Calculated properties

Pb$_6$Se$_3$SnTe$_5$Zn in Amm2 by PBEsol → average volume per atom 30.0 Å3/atom
palladium diselenide in Pa-3 by PET-OMat-S (machine-learned potential) → average volume per atom 20.6 Å3/atom [experiment: PdSe2 (Pbca): volume 21.20 Å³/atom (diffraction)]
C$_3$NTa$_4$ in Fmm2 by PET-MAD-S 1.6 (machine-learned potential) → average volume per atom 11.3 Å3/atom
fct iron platinum by PBEsol → average volume per atom 13.4 Å3/atom [experiment: volume 13.80 Å³/atom (diffraction)]
elemental silicon by LDA → average volume per atom 19.6 Å3/atom [experiment: volume 20.02 Å³/atom (298 K, diffraction)]
Al$_3$AsIn$_3$P$_3$Sb$_2$ in Pmm2 by PBE → average volume per atom 26.7 Å3/atom
B$_2$Ga$_3$In$_3$N$_8$ in Cm by PET-MAD-S 1.6 (machine-learned potential) → average volume per atom 11.8 Å3/atom
As$_3$In$_4$Sb in I-42m by MACE-MPA-0 (machine-learned potential) → average volume per atom 31.3 Å3/atom
GePd$_2$Pt$_2$Si$_3$ in Pm by PET-MAD-S 1.6 (machine-learned potential) → average volume per atom 15.2 Å3/atom
HfZrO4 in Pc by MACE-MPA-0 (machine-learned potential) → average volume per atom 11.5 Å3/atom
Al$_4$AsBi$_3$O$_{12}$ in R3m by PBE → average volume per atom 11.6 Å3/atom
Rb2CaSnCl5Br in Amm2 by LDA → average volume per atom 31.4 Å3/atom
InAlO3 in R32 by r2SCAN+D3(BJ) → average volume per atom 10.5 Å3/atom
Br$_4$Cd$_3$F$_2$ in I4/mmm by PET-MAD-S 1.6 (machine-learned potential) → average volume per atom 30.1 Å3/atom
GeO$_8$SiSn$_2$ in Immm by MACE-MPA-0 (machine-learned potential) → average volume per atom 10.7 Å3/atom
zinc-blende tin monocarbide by PBEsol → average volume per atom 15.9 Å3/atom
Br$_9$Cs$_3$PbSn$_2$ in P-3m1 by r²SCAN → average volume per atom 40.3 Å3/atom
niobium monophosphide in I4$_1$md by PBE → average volume per atom 16.0 Å3/atom
Pb$_6$S$_5$Se in C2/m by MACE-MPA-0 (machine-learned potential) → average volume per atom 27.8 Å3/atom
CaMoO4 in I41/a by LDA → average volume per atom 12.2 Å3/atom [experiment: volume 12.99 Å³/atom (298 K, diffraction)]
In3GaSb4 in P-43m by MACE-MPA-0+D3(BJ) (machine-learned potential) → average volume per atom 33.1 Å3/atom
Co$_2$Fe$_3$ in Fmmm by EAM (force field) → average volume per atom 11.5 Å3/atom
GeO$_4$Sn in C2 by revPBE → average volume per atom 20.0 Å3/atom
LiCuClBr in P3m1 by PET-MAD-S 1.6 (machine-learned potential) → average volume per atom 21.4 Å3/atom
ClF$_7$I$_3$Sb in P1 by PBE+D3(BJ) (remark: doubtful) → average volume per atom 24.4 Å3/atom
2H-stannic sulfide by LDA → average volume per atom 21.9 Å3/atom
rock-salt gallium mononitride in Fm-3m by r²SCAN → average volume per atom 9.5 Å3/atom [experiment: GaN (P63mc): volume 11.52 Å³/atom (diffraction)]
Al$_2$NP in P3m1 by PET-OMAD-S (machine-learned potential) → average volume per atom 15.0 Å3/atom
C$_3$NbV$_2$ in P-3m1 by MACE-MPA-0 (machine-learned potential) → average volume per atom 9.8 Å3/atom
Bi$_3$SSbTe$_5$ in P1 by PBE+D3(BJ) → average volume per atom 32.2 Å3/atom
O$_8$Si$_2$TiZr in Pmm2 by MACE-MPA-0 (machine-learned potential) → average volume per atom 15.9 Å3/atom
SnPb3CGe3 in Amm2 by MACE-MPA-0 (machine-learned potential) → average volume per atom 27.6 Å3/atom